DFT results

DFT-HSE06 predicts that KGaSbH (space group P3m1, no. 156) has a calculated least direct gap of 1.52 eV.
DFT-HSE06 predicts that Tl₂GeI₄ (space group Pbca, no. 61) has a calculated least direct gap of 1.90 eV.
DFT-HSE06 gives Ba₂TiGeO₆ (space group Fm3̄m, no. 225) a calculated least direct gap of 4.14 eV.
DFT-HSE06 gives LaYS₃ (lanthanum yttrium sulfide) (space group Pnma, no. 62) a calculated least direct gap of 3.43 eV. Measurements on LaYS3 (P21/m) find a band gap of 2.0 eV (at an unstated temperature).